Calculated properties

rhombohedral GaAl2BAs4 [R3m, No. 160], neutral Al vacancy (site 1 of 2), 32 atoms per supercell by DFT (LDA) -> highest spin moment of any atom 0.578 Bohr magnetons
monoclinic NaH2I [P21/m, No. 11] by HSE06+D3 -> mean atomic volume 23.7 Å³/atom
orthorhombic InGa7P2As6 [Cmm2, No. 35], neutral As antisite on the Ga site (site 1 of 5), vs. pure elements, 32 atoms/cell by DFT-r2SCAN -> defect formation enthalpy ΔHf 2.46 eV
tetragonal RhSn2 intermetallic [I4/mcm, No. 140], Sc incorporated on the Sn sublattice, 1/16 substitution by optPBE-vdW -> density of states within about 0.4 eV of the Fermi energy 0.412 states/eV per atom
monoclinic WCo4Rh4 intermetallic [Cm, No. 8] by MACE-MPA-0 (machine-learned potential) -> mean atomic volume 13.1 Å³/atom
spinel Sc2MgS4 by DFT-HSE06 -> computed band gap 2.62 eV [experiment: band gap 3.0 eV (powder, 300 K, optical)]
K18Ba18Sb17Te [R3m] by DFT-r2SCAN -> computed width of the largest electronic gap close to EF 1.016 eV, computed HOMO-LUMO energy gap ΔEHL 0.000 eV
rhombohedral Ru2Co5 intermetallic [R-3m, No. 166], (0001)-oriented surface, 14.2 Å thick film by DFT-r2SCAN -> net magnetic moment μ 1.50 μ_B/atom
VPt2SSe5, neutral Pt vacancy (next to 6 Se) in a sheet, 27 atoms per supercell by DFT-PBEsol (remark: doubtful: the moment doesn't fit the electron count, so bands are partly filled on this k-mesh) -> net spin magnetic moment per cell 2.731 Bohr magnetons, highest spin moment of any atom 0.872 Bohr magnetons
tetragonal SrMg6Al2 intermetallic [P4/mmm, No. 123] by MACE-MPA-0 (machine-learned potential) -> G_VRH 18.59 GPa, isotropic Young's modulus in the Voigt–Reuss–Hill (VRH) scheme 47.82 GPa, C11 54.08 GPa, C12 24.42 GPa, C13 32.08 GPa, C33 50.12 GPa
rhombohedral Pd2AuSn4 intermetallic [R-3m, No. 166], neutral Au antisite on the Pd site, vs. pure elements, 28 atoms/cell by PET-MAD-S 1.6 (machine-learned potential) -> defect formation enthalpy ΔHf 0.78 eV
Y4Ni2InSn4 [P-1] by DFT-PBEsol -> density of states within about 0.4 eV of the Fermi energy 0.494 states/eV per atom
orthorhombic Fe4Co intermetallic [Fmmm, No. 69], (010)-oriented surface, 7.9 Å thick film by HSEsol -> E_vac − EF 4.87 eV
orthorhombic BaO6Cl2 [Fdd2, No. 43], N incorporated on the O sublattice (site 2 of 3), 1/24 substitution by DFT (LDA) -> net spin magnetic moment per cell 1 Bohr magnetons, highest spin moment of any atom 0.490 Bohr magnetons
orthorhombic Ba2AgZn3Sb4 (barium silver zinc antimonide) [C222, No. 21], Pb incorporated on the Sb sublattice (site 1 of 3), 1/12 substitution by optB88-vdW (remark: doubtful: it includes the strain energy of another functional's geometry) -> substitution energy E_sub 0.36 eV
cubic CoV intermetallic [Pm-3m, No. 221], (110)-oriented surface, 8.1 Å thick film by optB86b-vdW+SOC -> density of states within about 0.2 eV of the Fermi energy 1.203 states/eV per atom, highest spin moment of any atom 1.184 Bohr magnetons, maximum on-site orbital magnetic moment (absolute value) 0.044 Bohr magnetons